When triclinic Cu₂ZnSnS₃Se (space group P1) is calculated with HISS, the theoretical maximum gap around the Fermi energy is 1.919 eV and the theoretical HOMO-LUMO energy gap ΔEHL is 1.919 eV.
We ran PBEsol on hexagonal MgCu₃Ga₂ (space group P6₃/mmc) and found that its theoretical electronic band gap is 0.00 eV.
We ran r2SCAN on a (001)-oriented B1 USb surface (18.3 Å film) (remark: doubtful: the cell isn't fully relaxed) and found that its density of electronic states g(E) within roughly 0.2 eV on either side of the Fermi level is 1.161 states/eV per atom, its spin polarisation of the electronic states near the Fermi level is 86.71 % and its largest atomic spin magnetic moment is 2.696 μ_B.
When orthorhombic Pd₄Pt₂Ge₃ (space group Amm2) is calculated with vdW-DF2, the V/N is 17.5 A^3/atom.
When a neutral Li interstitial in Ga3Al5N7As (space group Cm) (32-atom cell, from the pure elements) is calculated with PBEsol, the defect formation enthalpy ΔHf is 1.52 eV.
When a film, in (010) orientation, of Y₂ScRh₃ (about 14 Å thick ({110} on the underlying cubic axes)) is calculated with HSE06 (remark: doubtful), the density of electronic states g(E) within roughly 0.2 eV on either side of the Fermi level is 0.481 states/eV per atom.
When a neutral O vacancy in TaNO (space group I41md) (30-atom cell) is calculated with GW (G0W0 from r²SCAN), the theoretical maximum gap around the Fermi energy is 1.484 eV and the theoretical HOMO-LUMO energy gap ΔEHL is 0.878 eV. As measured, undoped TaNO (P21/c) has a band gap of 2.37 eV (powder, optical).
When a (101̄1)-oriented hexagonal FePt₃ surface (space group P6₃/mmc) (9.7 Å film) is calculated with HSE06, the density of electronic states g(E) within roughly 0.2 eV on either side of the Fermi level is 0.464 states/eV per atom, the spin polarisation of the electronic states near the Fermi level is -23.04 % and the largest atomic spin magnetic moment is 3.831 μ_B.
We ran LDA on Al substituting for Sb in YGa2Sb (space group P4/mmm) (1 in 8) and found that its density of electronic states g(E) within roughly 0.4 eV on either side of the Fermi level is 0.399 states/eV per atom.
When trigonal CdZn₅Se₄TeS (space group P3) is calculated with Stillinger-Weber (force field), the vt (polycrystal) is 2.492 km/s and the θD from the mean sound velocity is 287.3 K.
When a S_N center in orthorhombic Zr₃AlN (space group Cmcm) (1 in 6) is calculated with N12, the density of electronic states g(E) within roughly 0.4 eV on either side of the Fermi level is 0.581 states/eV per atom.
When a Va_O[0] center (site 3 of 3) in monoclinic BaV₂O₆ (space group C2/m) (27-atom cell) is calculated with r2SCAN, the net spin magnetic moment per cell is 1.999 μ_B and the largest atomic spin magnetic moment is 1.400 μ_B.
We ran HSE06 on a (001)-oriented monoclinic NiV₂O₆ surface (space group C2/c) (8.0 Å film) and found that its ionization potential is 9.18 eV.
When a (110)-oriented tetragonal LaZnSi surface (space group I4₁md) (7.5 Å film) is calculated with PBEsol, the density of electronic states g(E) within roughly 0.2 eV on either side of the Fermi level is 0.631 states/eV per atom.
We ran HSE06+D3(BJ) on a Sb_Mo center (site 1 of 2) in monoclinic TaWMo₂Se₈ (space group Cm) (1 in 4) (remark: doubtful: the cells may differ in a second way, such as a distortion that only some of them made, so their differences needn't come from the stated change) and found that its substitution energy E_sub is 4.81 eV.
We ran HISS on a (100)-oriented monoclinic Y₂RhSn surface (space group P2₁/m) (11.6 Å film) and found that its density of electronic states g(E) within roughly 0.2 eV on either side of the Fermi level is 0.511 states/eV per atom.